DFT results

hybrid DFT (HSE06) run on keatite (SiO2) (space group P43212) (remark: doubtful: the cell may not be fully relaxed) finished: unit cell dimension c = 9.041 Å; vs observed: a = 7.46, c = 8.61 Å (keatite)
DFT (r2SCAN) run on L10 AuCu (space group P4/mmm, #123) finished: unit cell dimension c = 3.574 Å; vs observed: a = 2.8, c = 3.67 Å (diffraction)
DFT (r2SCAN) run on LaAu3 (space group P6_3/mmc, #194) (remark: doubtful) finished: unit cell dimension c = 4.687 Å
DFT (r2SCAN) run on GeSiC (space group I-4m2, #119), As on the Si site (As_Si), 1 out of 10 finished: unit cell dimension c = 14.81 Å, mean dopant-site bond length (CN = 2) = 2.308 Å, relative change in volume per atom = 1.262 %
DFT (PBEsol) run on NiAl2O4 (space group I4_1/amd, #141), P on the O site (P_O), 1 out of 16 finished: unit cell dimension c = 7.776 Å, relative change in volume per atom = 3.031 %
DFT (r2SCAN) run on Ti3Se4 (space group P6_3/m, #176), Ga on the Ti site (Ga_Ti), x_Ga = 16.7% finished: unit cell dimension c = 3.626 Å, mean dopant-site bond length (CN = 6) = 2.777 Å, relative change in volume per atom = 8.452 %
DFT (r2SCAN) run on CaIn6Sn (space group P4/mmm, #123), Cd on the In site (Cd_In) (site 1 of 2), 1 out of 24 finished: unit cell dimension c = 4.392 Å, mean dopant-site bond length (CN = 12) = 3.321 Å, relative change in volume per atom = -0.424 %
DFT (r2SCAN) run on LaAg5F8 (space group I-4m2, #119), Hg on the Ag site (Hg_Ag) (site 2 of 2), x_Hg = 20% finished: unit cell dimension c = 8.569 Å, mean dopant-site bond length (CN = 4) = 2.547 Å, relative change in volume per atom = 0.147 %